Formula; Space group; System; lab value; Functional; Computed energy band gap [eV]
C18H16Cl2N4Pd; P-1; at 1 GPa; -; r2SCAN meta-GGA; 2.79
CsTaAs2O8; C2/m; -; -; LC-ωPBE; 10.81
Ba2FeF6; I4/mmm; alternating spin-up and spin-down (110) planes; -; DFT (PBEsol); 0.38
Cs2PdS2; Cmc21; -2.4% biaxial strain in the (100) plane; -; DFT (PBEsol); 1.01
Al5As4Sb; I-4; -; -; r2SCAN+D3(BJ); 1.68
LiTaO2; P63/mmc; -; -; DD-r2SCANH; 2.85
CuSnO2; C2/m; (010) plane strained biaxially by -4.5%; -; GW (G0W0@r2SCAN); 1.87
H4CrO2I2; Pmna; at 2.5 GPa; -; r2SCAN+rVV10; 0.83
Ni4AgPdSn8; C2/m; -; -; HISS; 0.00
BaPb3; R-3m; +0.8% biaxial strain in the (0001) plane; unstrained BaPb3 (R-3m): band gap 0 eV (a metal, no gap); DFT (PBEsol); 0.00
InGa6P4As3; R3m; -; -; r2SCAN50; 3.97
CdSe; Fm-3m; +1.5% uniaxial strain along [001]; CdSe (phase not stated): band gap 1.7 eV (n-type electrode); OFR2; 0.00
caesium hexafluoroaluminate; Fm-3m; -; -; HSE06 hybrid DFT; 8.45
In2Pd6B; Fm-3m; -; -; HSE03; 0.00
Pb3STeSe; C2/m; (100) plane strained biaxially by +1.2%; -; r2SCANh; 1.00
GaAlSe2; I4/mcm; -; -; HSE06 hybrid DFT; 0.61
wurtzite indium monophosphide; P63mc; -; InP (P63mc): band gap 1.42 eV (nanostructure, 300 K, photoluminescence); r2SCAN meta-GGA; 1.11
B5P2BiSb2; R3m; -; -; HSE06 hybrid DFT; 0.54
NaSrRhF6; P312; +2.4% biaxial strain in the (0001) plane; -; TPSS; 2.42
CsAg2AuS2; C2/c; on the lattice of RbAg2AuS2; -; HSE06 hybrid DFT; 2.58
V6C3N; R3; -; -; HSE12; 0.00
Na4UO5; I4/m; ε = +2.25% along [001], all other strain components zero; -; HSE06 hybrid DFT; 4.12
stibnite-type bismuth sulphide; -; pressurized to 2 GPa; Bi2S3 (orthorhombic, Pnma) at ambient pressure: band gap 1.3 eV; r2SCAN+D3(BJ); 1.48
BaCaAsH; P63mc; -; -; GW (G0W0@HSE06); 2.90